Simulation summary

crystal  symmetry  method  calculated band gap [eV]  expt.
NO2Br  Pnma  r²SCAN+rVV10  3.03  -
TiCrSi  P-62m  r²SCAN  0.00  -
Cs₂MgSiTe₄  I4̄2m, #121  HSE  2.24  -
In2Se3  P-3m1  HSE  0.61  In2Se3 (phase not stated): band gap 1.3 eV (indirect, bulk)
Eu5Nb4SbO20  I41/a  r²SCAN  0.80  -
TlCaZrF7  Cmcm  HSE  6.71  -
hexagonal cesium auride (CsAu)  P6$_{3}$/mmc, No. 194  GGA-PBE  2.83  CsAu (CsCl type, Pm-3m): optical gap 2.6 eV (298 K)
enargite-type copper selenophosphate  -  HSE  1.10  band gap 1.35 eV (optical band gap)